Calculated properties

compound & space group & measured & method & remark & result \\
\hline
Gd$_2$Ni$_2$AlC & Immm & - & r²SCAN & - & site magnetic moment (max.) 7.10 μB; J$_s$ 1.73 T; absolute spin polarisation at the Fermi level 36 %; lowest energy among non-FM spin configurations, referenced to FM 32 meV per magnetic atom \\
Fe$_{15}$Ge$_{13}$ & R$\bar{3}$m & - & r²SCAN & the magnetic order is undecided & site magnetic moment (max.) 2.40 μB; J$_s$ 0.20 T; absolute spin polarisation at the Fermi level 8 %; lowest energy among non-FM spin configurations, referenced to FM -15 meV per magnetic atom \\
Ti$_2$Pt$_3$Al$_8$ & P4/mmm & - & r²SCAN & - & site magnetic moment (max.) 0.59 μB; J$_s$ 0.00 T; absolute spin polarisation at the Fermi level 0.0 %; lowest energy among non-FM spin configurations, referenced to FM -21 meV per magnetic atom \\
rutile FeF2 & P42/mnm & ordered moment = 4 μB (for Fe, 23 K); FeF2 (amorphous): saturation moment per atom = 1.3 μB (film, approximate; saturated at high field, below 21 K, magnetization) & r²SCAN & - & site magnetic moment (max.) 3.39 μB; J$_s$ 0.00 T; lowest energy among non-FM spin configurations, referenced to FM -34 meV per magnetic atom \\
hexagonal YFeO$_3$ & P6$_3$/mmc & YFeO3 (Pnma): saturation magnetisation = 0.011 T (300 K, weak ferromagnet, canted sublattices) & r²SCAN+U & - & site magnetic moment (max.) 3.87 μB; J$_s$ 0.00 T; lowest energy among non-FM spin configurations, referenced to FM -147 meV per magnetic atom \\
MnBrCl & Pmm2 & - & r²SCAN+rVV10 & - & site magnetic moment (max.) 4.22 μB; J$_s$ 0.00 T; lowest energy among non-FM spin configurations, referenced to FM -78 meV per magnetic atom \\
URuSb$_2$ & P4/nmm & - & r²SCAN & - & site magnetic moment (max.) 2.30 μB; J$_s$ 0.00 T; absolute spin polarisation at the Fermi level 0.0 %; lowest energy among non-FM spin configurations, referenced to FM -51 meV per magnetic atom \\
Y2NiRu & Fm-3m & - & r²SCAN & - & site magnetic moment (max.) 0.51 μB; J$_s$ 0.06 T; absolute spin polarisation at the Fermi level 5 %; lowest energy among non-FM spin configurations, referenced to FM 3 meV per magnetic atom \\
AmO & P6$_3$mc & - & r²SCAN & - & site magnetic moment (max.) 5.81 μB; J$_s$ 2.03 T; absolute spin polarisation at the Fermi level 76 %; lowest energy among non-FM spin configurations, referenced to FM 38 meV per magnetic atom \\
MnV$_2$O$_7$ & C2/m & - & r²SCAN+U & - & site magnetic moment (max.) 2.23 μB; J$_s$ 0.00 T; lowest energy among non-FM spin configurations, referenced to FM -195 meV per magnetic atom \\
Mg2Cu3Si-type Mn$_2$Co$_3$Ge & - & - & r²SCAN & - & site magnetic moment (max.) 3.84 μB; absolute spin polarisation at the Fermi level 62 %; lowest energy among non-FM spin configurations, referenced to FM 22 meV per magnetic atom \\
YZrGe & I4/mmm & - & r²SCAN+rVV10 & - & site magnetic moment (max.) 0.18 μB; J$_s$ 0.11 T; absolute spin polarisation at the Fermi level 8 %; lowest energy among non-FM spin configurations, referenced to FM 6 meV per magnetic atom \\
Lu$_3$Pd & Pnma & - & r²SCAN & - & site magnetic moment (max.) 0.05 μB; J$_s$ 0.06 T; absolute spin polarisation at the Fermi level 3 %; lowest energy among non-FM spin configurations, referenced to FM 4 meV per magnetic atom \\
CsRaBaPt & P3m1 & - & r²SCAN+rVV10 & - & site magnetic moment (max.) 0.08 μB; J$_s$ 0.02 T; absolute spin polarisation at the Fermi level 23 %; lowest energy among non-FM spin configurations, referenced to FM 4.3 meV per magnetic atom \\
UNi2As2 & P4/nmm & - & r²SCAN & the magnetic order is undecided & site magnetic moment (max.) 2.43 μB; J$_s$ 0.00 T; absolute spin polarisation at the Fermi level 0.0 %; lowest energy among non-FM spin configurations, referenced to FM 0.0 meV per magnetic atom \\
double perovskite Ba$_2$NiMoO$_6$ & Fm$\bar{3}$m & ordered moment = 2.04 μB (for Ni, neutron powder diffraction) & r²SCAN+U & - & site magnetic moment (max.) 1.72 μB; J$_s$ 0.00 T; lowest energy among non-FM spin configurations, referenced to FM -14 meV per magnetic atom \\